Simulation summary

compound & symmetry & experiment & theory & longitudinal speed of sound in a polycrystal [km/s] & transverse speed of sound in a polycrystal [km/s] & elastic Debye temperature [K] \\
\hline
rock-salt SnAs & Fm-3m & Debye temperature = 204 K (single crystal, calorimetric, T^3 term of low-temperature specific heat) & PET-OMAD-S (machine-learned potential) & 3.962 & 2.062 & 240.6 \\